First-principles data

InBi₂Te₄ in R3m, No. 160, R3m-type order, 10% pairs of dissimilar atoms by r2SCAN+D3(BJ) → volume 33 Å³/atom
Hf2ZrO in Cc, +1% biaxial strain in the (001) plane by hybrid DFT (HSE06) → volume 18 Å³/atom
Nb₃Mo₅ in Imm2, No. 44 by hybrid DFT (HSE06) → volume 16 Å³/atom
ScRh4Ga3 in Pmmm by DFT (PBEsol) → volume 14 Å³/atom
Hf₅Ti₃W₆ in Pm, No. 6 by DFT (r2SCAN) → volume 18 Å³/atom
ScYSe3 in P21/m by hybrid DFT (HSE06) → volume 27 Å³/atom
BaGa₂Se₄ in Cccm, No. 66, +1.5% isotropic strain within the (010) plane by DFT (r2SCAN) → volume 30 Å³/atom
Mg₂GdAg in I4/mmm, No. 139 by DFT (PBEsol) → volume 21 Å³/atom
PbMgPF in P4/nmm, No. 129 by rev-vdW-DF2 → volume 20 Å³/atom
C₁₈H₁₀Br₂O₂S₂ in P2₁/c, No. 14 by HSE06+D3(BJ) → volume 12 Å³/atom
W₃Ru₃AgAl in Pmm2, No. 25 by hybrid DFT (HSE06) → volume 15 Å³/atom
HfFeRhIn in F4̄3m, No. 216 by SCAN → volume 16 Å³/atom
LiH3N3C3Se3Cl in R3m by hybrid DFT (HSE06) → volume 19 Å³/atom
MgCu2O3 in Pmmn, -1% uniaxial strain along [100] by DFT (r2SCAN) → volume 10 Å³/atom; vs expt.: unstrained MgCu2O3 (Pmmn): volume = 9.94 Å³/atom (diffraction)
CaFeSb₂O₆ in R3, No. 146 by DFT (PBEsol) → volume 13 Å³/atom
BaSrH₂Br₄ in Pm, No. 6 by PET-OMat-S (machine-learned potential) → volume 30 Å³/atom
Ti₅C₄N in Immm, No. 71, +1.5% isotropic strain within the (010) plane by DFT (r2SCAN) → volume 10 Å³/atom
InGaS₃ in R3m, No. 160 by BEEF-vdW → volume 22 Å³/atom
Sn₃Ge₃Cl₁₆ in P1, No. 1, ε_[100] = +3%, uniaxial by rVV10 → volume 26 Å³/atom
A15 V₃Pd in Pm3̄n, No. 223 by PET-OMAD-S (machine-learned potential) → volume 13 Å³/atom; vs expt.: volume = 14.07 Å³/atom (diffraction)
Mo₆Al₇ in R3̄m, No. 166 by EAM (force field) (remark: doubtful: it relaxed to a cell whose proportions differ from the given one's by over 8%) → volume 16 Å³/atom
Ba2IrO4 in P2/m by DFT (r2SCAN) → volume 19 Å³/atom
B1 ZnO by rev-vdW-DF2 → volume 10 Å³/atom; vs expt.: ZnO (P63mc): volume = 11.90 Å³/atom (293 K, diffraction)
Sb₂AlP₂As in I4/mmm, No. 139 by PET-OMAD-S (machine-learned potential) → volume 20 Å³/atom